AM05 predicts that orthorhombic WPt2 (Immm, orthorhombic) (8 GPa) has a V/N of 14.5 A^3/atom.

SCAN gives tetragonal Rh2ZnSi (P4/mmm, tetragonal) a V/N of 12.8 A^3/atom.

DFT-r2SCAN predicts that trigonal SiGe (P3m1, trigonal) (4.5 GPa) has a V/N of 20.3 A^3/atom.

SevenNet-0 (machine-learned potential) predicts that orthorhombic TiPt5 (Cmmm, orthorhombic) has a V/N of 15.6 A^3/atom.

Experiment gives Cu2Sb (P4/nmm) a volume of 16.28 Å³/atom (diffraction). SevenNet-l3i5 (machine-learned potential) predicts that cubic Cu2Sb (Fm-3m, cubic) has a V/N of 18.6 A^3/atom.

PET-MAD-S 1.6 (machine-learned potential) gives orthorhombic Sr2CuZn (Amm2, orthorhombic) a V/N of 30.3 A^3/atom.

HSE03 gives rhombohedral RbCs4AuP2 (R-3m, rhombohedral) a V/N of 38.1 A^3/atom.

r²SCAN50 gives monoclinic AgInTe2O8 (C2/m, monoclinic) a V/N of 15.9 A^3/atom.